Calculated properties

PBE run on BaSrZr2O6 (space group P4/mmm), at 2 GPa finished: length of lattice vector a = 4.187 Å, c lattice constant = 8.374 Å, theoretical density = 5.693 g cm⁻³, mean nearest-neighbour distance = 2.257 Å, shortest bond length from Zr to its first coordination sphere = 2.064 Å, maximum distance from Zr to its first-shell neighbors = 2.122 Å
PBEsol run on B2 potassium bromide, under an applied pressure of 8 GPa finished: length of lattice vector a = 3.630 Å, theoretical density = 4.130 g cm⁻³, mean nearest-neighbour distance = 3.144 Å, shortest bond length from K to its first coordination sphere = 3.144 Å, maximum distance from K to its first-shell neighbors = 3.144 Å, ΔV/V = -21.32 %; vs observed: KBr (Fm-3m) at ambient pressure: density 2.819 g/cm³
PBEsol run on ferroelectric LiNbO3 (space group R3c), -1.6% uniaxial strain along [0001] finished: length of lattice vector a = 5.156 Å, c lattice constant = 13.59 Å, theoretical density = 4.708 g cm⁻³, mean nearest-neighbour distance = 1.918 Å, shortest bond length from Nb to its first coordination sphere = 1.885 Å, maximum distance from Nb to its first-shell neighbors = 2.099 Å; vs observed: unstrained LiNbO3 (trigonal, R3c): a = 5.148 Å (single crystal), density 4.65 g/cm³
PBEsol run on theta-CuAl₂, under biaxial strain of +1% in the (001) plane finished: length of lattice vector a = 6.065 Å, c lattice constant = 4.806 Å, theoretical density = 4.415 g cm⁻³, mean nearest-neighbour distance = 2.521 Å, shortest bond length from Al to its first coordination sphere = 2.580 Å, maximum distance from Al to its first-shell neighbors = 3.229 Å; vs observed: unstrained CuAl2 (tetragonal, I4/mcm): a = 6.052, c = 4.87 Å; unstrained CuAl2 (θ, tetragonal, I4/mcm): density 4.34 g/cm³
PBEsol run on Ga₂PAs (space group Pmn2₁), under biaxial strain of +2% in the (001) plane finished: length of lattice vector a = 4.003 Å, lattice parameter b = 8.010 Å, c lattice constant = 5.432 Å, theoretical density = 4.678 g cm⁻³, mean nearest-neighbour distance = 2.391 Å, shortest bond length from As to its first coordination sphere = 2.448 Å
PBEsol run on Hf2Zr2Se4Te3S, sheet, +1% uniaxial strain along a shortest lattice vector finished: length of lattice vector a = 7.586 Å, lattice parameter b = 13.00 Å, mean nearest-neighbour distance = 2.663 Å, out-of-plane distance between the outermost atoms = 3.425 Å, shortest bond length from Hf to its first coordination sphere = 2.514 Å, maximum distance from Hf to its first-shell neighbors = 2.900 Å
PBE run on hexagonal InNi₂ finished: length of lattice vector a = 4.320 Å, c lattice constant = 5.258 Å, theoretical density = 9.076 g cm⁻³, mean nearest-neighbour distance = 2.539 Å, shortest bond length from In to its first coordination sphere = 2.494 Å, maximum distance from In to its first-shell neighbors = 2.819 Å; vs observed: a = 4.18, c = 5.15 Å (NiAs type, composition may deviate from nominal)
PBE+D3(BJ) run on Pt₃TiSSe₇ (space group P3m1), under biaxial strain of +2.4% in the (112̄0) plane finished: length of lattice vector a = 3.753 Å, c lattice constant = 20.89 Å, theoretical density = 8.083 g cm⁻³, mean nearest-neighbour distance = 2.512 Å, shortest bond length from Ti to its first coordination sphere = 2.472 Å, maximum distance from Ti to its first-shell neighbors = 2.677 Å
PBEsol run on Si₄Ge₃C (space group P4̄3m) finished: length of lattice vector a = 5.234 Å, theoretical density = 3.963 g cm⁻³, mean nearest-neighbour distance = 2.143 Å, shortest bond length from Ge to its first coordination sphere = 2.364 Å, maximum distance from Ge to its first-shell neighbors = 2.364 Å
r2SCAN run on Cd₄S₃Se (space group P3m1) finished: length of lattice vector a = 4.210 Å, c lattice constant = 13.71 Å, theoretical density = 4.931 g cm⁻³, mean nearest-neighbour distance = 2.562 Å
PBEsol run on ZnCdMg₂O₄ (space group P4/mmm) finished: length of lattice vector a = 4.402 Å, c lattice constant = 4.402 Å, theoretical density = 5.653 g cm⁻³, mean nearest-neighbour distance = 2.201 Å, shortest bond length from Mg to its first coordination sphere = 2.201 Å, maximum distance from Mg to its first-shell neighbors = 2.201 Å
PBE run on HfSnSe4, sheet, -1% uniaxial strain along a shortest lattice vector finished: length of lattice vector a = 3.715 Å, lattice parameter b = 6.790 Å, mean nearest-neighbour distance = 2.701 Å, out-of-plane distance between the outermost atoms = 3.205 Å, shortest bond length from Se to its first coordination sphere = 2.682 Å, maximum distance from Se to its first-shell neighbors = 2.814 Å
PBEsol run on Ta₆AsP₅ (space group P6̄2m), +1% axial strain in the [0001] direction finished: length of lattice vector a = 5.650 Å, c lattice constant = 6.813 Å, theoretical density = 11.60 g cm⁻³, mean nearest-neighbour distance = 2.519 Å, shortest bond length from P to its first coordination sphere = 2.507 Å, maximum distance from P to its first-shell neighbors = 2.541 Å
r²SCAN+D3(BJ) run on bismuthinite (Bi2S3) (space group Pnma), -1.2% biaxial strain in the (001) plane finished: length of lattice vector a = 11.21 Å, lattice parameter b = 3.934 Å, c lattice constant = 11.16 Å, theoretical density = 6.933 g cm⁻³, mean nearest-neighbour distance = 2.652 Å, shortest bond length from S to its first coordination sphere = 2.609 Å; vs observed: Bi2S3 (Pnma): a = 11.269, b = 3.972, c = 11.129 Å (diffraction, on the paper's own axes); unstrained Bi2S3 (bismuthinite, Pnma): density 6.8 g/cm³ (specific gravity of mineral)
PBEsol run on Sn₂GeSi (space group P3m1) finished: length of lattice vector a = 4.262 Å, c lattice constant = 14.06 Å, theoretical density = 5.078 g cm⁻³, mean nearest-neighbour distance = 2.573 Å
PBEsol run on Ti₂Ba₃O₇ (space group Fmm2) finished: length of lattice vector a = 5.642 Å, lattice parameter b = 21.11 Å, c lattice constant = 5.649 Å, theoretical density = 6.119 g cm⁻³, mean nearest-neighbour distance = 2.132 Å, shortest bond length from Ti to its first coordination sphere = 1.914 Å
PBEsol run on SnGeHfSiO₈ (space group Imm2) finished: length of lattice vector a = 6.416 Å, lattice parameter b = 6.523 Å, c lattice constant = 5.999 Å, theoretical density = 6.957 g cm⁻³, mean nearest-neighbour distance = 1.865 Å
PBEsol run on Ca₆N₂PSb (space group P4/mmm) finished: length of lattice vector a = 4.741 Å, c lattice constant = 9.480 Å, theoretical density = 3.283 g cm⁻³, mean nearest-neighbour distance = 2.555 Å
PBE run on Al₂GaInN₄ (space group Pm) finished: length of lattice vector a = 5.266 Å, lattice parameter b = 3.246 Å, c lattice constant = 5.687 Å, theoretical density = 5.032 g cm⁻³, mean nearest-neighbour distance = 1.936 Å, β (conventional cell) = 90.18 deg
LDA run on Zr2Ge2SeS (space group P4mm) finished: length of lattice vector a = 3.619 Å, c lattice constant = 8.091 Å, theoretical density = 6.875 g cm⁻³, mean nearest-neighbour distance = 2.661 Å
PBE+U run on V₄Ag₃LiO₁₂ (space group Cm) finished: length of lattice vector a = 17.70 Å, lattice parameter b = 3.622 Å, c lattice constant = 8.114 Å, β (conventional cell) = 103.5 deg
PBEsol run on NaLuPd6O8 (space group Pm-3) finished: length of lattice vector a = 5.704 Å, theoretical density = 8.629 g cm⁻³, mean nearest-neighbour distance = 2.077 Å
PBEsol run on Sr2TiSnO6 (space group Fm-3m) finished: length of lattice vector a = 7.955 Å, theoretical density = 5.776 g cm⁻³, mean nearest-neighbour distance = 2.127 Å, shortest bond length from Sn to its first coordination sphere = 2.033 Å, maximum distance from Sn to its first-shell neighbors = 2.033 Å
r2SCAN run on TaZr₅C₄ (space group P3m1), under an applied pressure of 4.5 GPa finished: length of lattice vector a = 3.269 Å, c lattice constant = 16.18 Å, theoretical density = 7.595 g cm⁻³, mean nearest-neighbour distance = 2.237 Å, shortest bond length from Zr to its first coordination sphere = 2.225 Å, maximum distance from Zr to its first-shell neighbors = 2.388 Å
PBE run on Nb3Ru2NiC3 (space group Pmma) finished: length of lattice vector a = 11.09 Å, lattice parameter b = 2.956 Å, c lattice constant = 6.422 Å
PBEsol run on matlockite PbFCl, under an applied pressure of 6 GPa finished: length of lattice vector a = 3.963 Å, c lattice constant = 6.962 Å, theoretical density = 7.948 g cm⁻³, mean nearest-neighbour distance = 2.641 Å, shortest bond length from Pb to its first coordination sphere = 2.474 Å, maximum distance from Pb to its first-shell neighbors = 2.474 Å; vs observed: PbFCl (matlockite, P4/nmm) at ambient pressure: a = 4.106, c = 7.226 Å, density 7.13 g/cm³ (calculated from X-ray cell)
PBEsol run on WC-type niobium nitride (space group P6̄m2), under biaxial strain of +1% in the (0001) plane finished: length of lattice vector a = 2.963 Å, c lattice constant = 2.845 Å, theoretical density = 8.206 g cm⁻³, mean nearest-neighbour distance = 2.225 Å, shortest bond length from N to its first coordination sphere = 2.225 Å, maximum distance from N to its first-shell neighbors = 2.225 Å; vs observed: unstrained NbN (WC type, P-6m2): a = 2.95 Å (Nb-rich limit of homogeneity range); unstrained NbN (fcc, Fm-3m): density 8.47 g/cm³
rev-vdW-DF2 run on MoTiS₃Se (space group P3m1), under biaxial strain of +0.75% in the (0001) plane finished: length of lattice vector a = 3.298 Å, c lattice constant = 24.52 Å, theoretical density = 4.587 g cm⁻³, mean nearest-neighbour distance = 2.447 Å, shortest bond length from Mo to its first coordination sphere = 2.427 Å, maximum distance from Mo to its first-shell neighbors = 2.548 Å
PBEsol run on PbSc₂S₄ (space group Pnma) finished: length of lattice vector a = 11.58 Å, lattice parameter b = 3.728 Å, c lattice constant = 13.59 Å, theoretical density = 4.814 g cm⁻³, mean nearest-neighbour distance = 2.612 Å, shortest bond length from S to its first coordination sphere = 2.524 Å; vs observed: a = 11.659, b = 3.753, c = 13.693 Å (diffraction, on the paper's own axes); PbSc2S4 (orthorhombic): density 4.711 g/cm³ (X-ray density)
PBE run on CdCaLi₄Ge₂ (space group R3̄m), under biaxial strain of +1% in the (0001) plane finished: length of lattice vector a = 4.678 Å, c lattice constant = 23.17 Å, theoretical density = 3.693 g cm⁻³, mean nearest-neighbour distance = 2.755 Å, shortest bond length from Li to its first coordination sphere = 2.638 Å, maximum distance from Li to its first-shell neighbors = 3.270 Å
PBEsol run on Ta3NbO10 (space group Pm) finished: length of lattice vector a = 3.842 Å, lattice parameter b = 3.861 Å, c lattice constant = 13.02 Å, theoretical density = 6.841 g cm⁻³, mean nearest-neighbour distance = 1.930 Å, β (conventional cell) = 90.23 deg
r2SCAN run on PtZnO₃ (space group Cmcm), under an applied pressure of 6 GPa finished: length of lattice vector a = 3.022 Å, lattice parameter b = 9.432 Å, c lattice constant = 7.013 Å, theoretical density = 10.25 g cm⁻³, mean nearest-neighbour distance = 2.012 Å, shortest bond length from Zn to its first coordination sphere = 2.025 Å